Simulation summary

Within HSE06+D3, OF₂ (Pnma) is found to have a calculated E_gap of 6.2 eV.
Within HSE, Al₄Se₃ (Pnnm) is found to have a calculated E_gap of 0.7 eV.
NaC₅H₂O₅N₃·2H₂O (P2₁/m) was studied in HSE, where its calculated E_gap equals 3.1 eV.
Cd₄Te₂SeS (I4̄2m) was studied in r²SCAN+rVV10, where its calculated E_gap equals 0.9 eV.
La₂HgO₂S₂ (P4₂/nmc) was studied in HSE, where its calculated E_gap equals 2.6 eV.
LaYSe₃ (Pnma) was studied in HSE, where its calculated E_gap equals 1.2 eV.
Within HSEsol, Bi₂Ge₃O₉ (P6₃/m) is found to have a calculated E_gap of 4.6 eV.
Tb₂PbTe (I4₁/amd) was studied in HSE (remark: 4f levels left out), where its calculated E_gap equals 0.0 eV.
Ga2Te3 (Cc) was studied in G0W0 with spin-orbit coupling, where its calculated E_gap equals 1.4 eV. In experiments on Ga2Te3 (F-43m), the band gap is 1.1 eV (298 K).
La₄N₃ (C2/m) was studied in r²SCAN+rVV10, where its calculated E_gap equals 0.0 eV.
ordered Ga₀.₈₇₅Al₀.₁₂₅As (F4̄3m) was studied in HSE06 with spin-orbit coupling, where its calculated E_gap equals 1.4 eV.
Zr3WN6 (Iba2) was studied in HSE, where its calculated E_gap equals 2.4 eV.
CuGe2Sb3 (Cc) was studied in r²SCAN, where its calculated E_gap equals 0.0 eV.
Zn₈PtSc₁₅O₃₂ (C2/m) was studied in HSE, where its calculated E_gap equals 2.5 eV.
Within HSEsol, chalcopyrite ZnSnAs₂ is found to have a calculated E_gap of 0.7 eV. In the lab, ZnSnAs2 (I-42d) shows a band gap of 0.65 eV.
Within HSE, Cu₂MgSiSeS₃ (Cm) is found to have a calculated E_gap of 2.7 eV.
brannerite-type CdV₂O₆ (C2/m) was studied in HSE, where its calculated E_gap equals 3.6 eV.
AgZn2AlO4 (I-42m) was studied in r²SCANh, where its calculated E_gap equals 1.6 eV.
Within HSE, CaYBiSe₄ (Pnma) is found to have a calculated E_gap of 2.4 eV.
Au₈CrO₄(AsO₄)₇ (C2) was studied in HSE, where its calculated E_gap equals 2.9 eV.
Within HSE, Cu₂InAlSe₂S₂ (C2) is found to have a calculated E_gap of 1.7 eV.
Within r²SCAN+rVV10, LaMo₆Se₄S₄ (P1) is found to have a calculated E_gap of 0.0 eV.
BaIn₆ (P4/nbm) was studied in r²SCAN, where its calculated E_gap equals 0.0 eV.
Within r²SCANh, Zn₇In₁₆VO₃₂ (P4̄3m) is found to have a calculated E_gap of 0.0 eV.